Calculated properties

SbGaO2S (P4mm) | HSE06+BSE | refractive index at 589 nm with excitons 3.007
Zr4S2TeSe5 (P1) | DFT (LDA) (remark: doubtful: it includes the strain energy of another functional's geometry) | energy of formation -1.35 eV per atom
HfNb₂C₃ (P3̄m1, trigonal) | DFT (r2SCAN) | volume 13.6 Å³ per atom
L10 AuCu, uniaxially strained by +1% along [110] | rVV10+SOC (remark: without LO-TO splitting) | top optical phonon 185 cm⁻¹
ordered Hg₀.₂₅Zn₀.₇₅S₀.₇₅Te₀.₂₅ (P3m1, trigonal) | DFT (r2SCAN) | density 5.589 g/cm³ | mean distance to the nearest neighbour 2.413 Å | lattice constant a 3.978 Å | lattice constant c 13.46 Å | mean distance from the Hg site to its 4 nearest neighbours 2.695 Å
wurtzite indium(III) phosphide (P6₃mc, hexagonal), [112̄0], [0001] shear strain component = +4.5% | vdW-DF-cx (remark: without LO-TO splitting) | top optical phonon 323 cm⁻¹ [measured: unstrained InP (zinc blende (B3), F-43m): highest zone-centre phonon 306.9 cm⁻¹ (confocal micro-Raman)]
La6MoO12 (R-3), -0.75% biaxial strain in the (10-10) plane | DFT (PBEsol) (remark: without LO-TO splitting) | top optical phonon 718 cm⁻¹
Mn₂CoSn (F4̄3m, cubic) | DFT (r2SCAN) (remark: without LO-TO splitting) | top optical phonon 246 cm⁻¹
Sn₆STe₅ (P3̄m1, trigonal), pressure: 1 GPa | LC-ωPBE | calculated band gap 3.61 eV
Li₃TaSe₄ (P4̄3m, cubic) | DFT (PBEsol) | hole mass (harmonic mean over directions) 1.573 m_e | shear modulus (Hill average) 5.47 GPa | Young's modulus (Hill average) 13.88 GPa | elastic constant C11 27.27 GPa | elastic constant C12 1.43 GPa
cubic barium fluoride (Fm3̄m, cubic), initial structure: fluorite | DFT (PBEsol) (remark: without LO-TO splitting) | top optical phonon 243 cm⁻¹ [measured: highest zone-centre phonon 240.9 cm⁻¹ (fluorite, single crystal, 300 K, Raman spectroscopy)]
HfMo2N (Cmmm) | hybrid DFT (HSE06) | calculated band gap 0.00 eV
In2Ga2AlP5 (Imm2) | DFT (r2SCAN) | volume 22.4 Å³ per atom
Ti₂CN₄ (P3̄m1, trigonal) | MACE-MPA-0 (machine-learned potential) | lowest optical phonon at the zone centre (negative if imaginary) 106.0 cm⁻¹
FrK3Cl4 (Cmmm) | DFT (r2SCAN) | lowest optical phonon at the zone centre (negative if imaginary) 39.74 cm⁻¹
RbMgAuS2 (Cmme) | DFT (PBEsol) | energy of formation -1.03 eV per atom
ScZrSi₄ (F4̄3m, cubic) | DFT (r2SCAN) | volume 15.2 Å³ per atom
TiRh₃ (Pm3̄m, cubic), +3% strain along the [111] axis, no transverse cell relaxation | hybrid DFT (HSE06) | lowest optical phonon at the zone centre (negative if imaginary) 136.5 cm⁻¹
LaHg₃Al (I4mm, tetragonal), (001) biaxial strain, ε = -0.5% | DFT (r2SCAN) | calculated band gap 0.00 eV
LiSbO₂ (C2/c, monoclinic) | vdW-DF2 | volume 17.2 Å³ per atom
PdRhIn₂ (P4/mmm, tetragonal) | DFT (PBEsol) (remark: without LO-TO splitting) | top optical phonon 173 cm⁻¹
Sc2Se2O6ClF (Pm) | DFT (PBEsol) | volume 16.6 Å³ per atom
Cs₂K₂ZnBi₂ (R3̄m, rhombohedral) | DSH | calculated band gap 1.42 eV
GaAl₂As₃ (I4̄m2, tetragonal), uniaxially strained by -2% along [001] | DFT (PBEsol) | volume 22.6 Å³ per atom